Calculated properties

GGA-PBEsol run on hexagonal SnAgDy (space group P63mc) finished: lattice constant a = 4.677 Å, lattice constant c = 7.356 Å, density = 9.273 g/cm³, mean distance to the nearest neighbour = 2.869 Å, shortest distance between two atoms = 2.774 Å; vs lab value: a = 4.683, c = 7.344 Å (Guinier X-ray powder diffraction)
r²SCAN run on H2InAsO5 (space group P-1), Cd substituting for In, 1 in 4 finished: lattice constant a = 5.546 Å, lattice constant b = 5.702 Å, lattice constant c = 6.826 Å, mean distance from the doped site to its 6 nearest neighbours = 2.276 Å, change in volume per atom = 1.234 %
HSE run on monoclinic aluminium oxide (Al2O3) (space group C2/c), (010) surface plane, 11.5 Å slab finished: electron affinity = 2.9 eV; vs lab value: Al2O3 (amorphous): electron affinity 3 eV
OFR2 run on cubic AlRh7 (space group Fm-3m) finished: density of states within about 0.4 eV of the Fermi level = 1.001 states/eV per atom
HISS run on fluorite-type barium fluoride finished: calculated band gap = 9.8 eV; vs lab value: band gap 10.6 eV (probably a direct gap, at 298 K, by two-photon absorption)
HSE06+D3 run on ZrTeS4 (space group P2/m) finished: lattice constant a = 5.970 Å, lattice constant b = 3.707 Å, lattice constant c = 6.528 Å, density = 3.989 g/cm³, mean distance to the nearest neighbour = 2.575 Å, β of the conventional cell = 90.48 °
HSE03 run on Zr2In (space group C2/m), (100) surface, 11.5 Å film finished: calculated band gap = 0.0 eV
r²SCAN run on NiTeO4 (space group P-1), neutral O vacancy (next to 2 Ni and 1 Te), 36-atom cell finished: net spin moment of the cell = 0.000 μB, largest spin moment on one atom = 1.677 μB
GGA-PBEsol run on tetragonal cadmium(II) oxide (CdO) (space group I4/m), neutral O vacancy (VO), supercell size: 24 atoms, chemical potential limit: Cd-rich finished: formation energy = 0.5 eV
HSE run on tetragonal Cd2RaP2 (space group I4/mmm), neutral Cd vacancy (VCd), 25-atom supercell, elemental reference states (remark: doubtful: it includes the strain energy of another functional's geometry) finished: formation energy = 2.1 eV
r2SCAN+rVV10 run on hexagonal Rh3Mn2La (space group P6/mmm) finished: density of states within about 0.4 eV of the Fermi level = 0.666 states/eV per atom, spin polarisation near the Fermi level = 10.98 %, largest spin moment on one atom = 3.718 μB
BEEF-vdW run on Mg2AlGaTe2Se3 (space group C2/m) finished: volume = 27 Å³ per atom
TM run on InSbSe3, nanosheet (remark: doubtful) finished: ionization energy = 5.4 eV
GGA-PBEsol run on Hf4AuGeC2 (space group Amm2) finished: calculated band gap = 0.0 eV
HSE06+D3 run on triclinic NbS2F2 (space group P-1), nanosheet, 1 layer thick finished: cleavage energy = 0.2 J/m²
GGA-PBEsol run on tetragonal trinickel silicide (Ni3Si) (space group I4/mmm), (100) surface plane, 8.7 Å slab finished: calculated band gap = 0.0 eV; vs lab value: bulk Ni3Si (Pm-3m): band gap 0 eV (metallic, no gap)
GGA-PBEsol run on Ga2SSeTe (space group Cc), (010) surface, 6.9 Å film finished: ionization energy = 5.4 eV
r²SCAN run on orthorhombic Hg5O4Br2 (space group Ibam), Zn-for-Hg substitution (ZnHg) (site 1 of 3), 1/20 substitution finished: lattice constant a = 6.204 Å, lattice constant b = 11.96 Å, lattice constant c = 11.71 Å, mean distance from the doped site to its 4 nearest neighbours = 2.006 Å, change in volume per atom = -1.213 %
r²SCAN run on trigonal calcium digermanide (CaGe2) (space group P-3m1), neutral Ge vacancy (VGe) (site 2 of 4), 36-atom supercell finished: density of states within about 0.4 eV of the Fermi level = 0.184 states/eV per atom
DFT-LDA run on δ-lithium metaaluminate, (110) surface plane, 6.9 Å slab finished: electron affinity = 2.4 eV
HSE run on Na2Cu2ZrS4 (space group C2/m), (001) surface, 13.0 Å film finished: surface energy = 0.3 J/m²
PBEsol+DMFT run on cubic GaCoGe (space group F-43m) finished: largest lasting moment of a d shell in the paramagnet = 0.125 μB, largest instantaneous moment of a d shell = 1.339 μB, mass enhancement of the quasiparticles = 1.248
HSE run on NiScC2, slab model of the (100) surface, ≈8 Å thick, Ni → Cu substitution at the outermost Ni sites finished: magnetic moment = 0.0 μB per atom
GGA-PBEsol run on trigonal CdTlSbBr6 (space group P312) finished: electron effective mass = 1.04 electron masses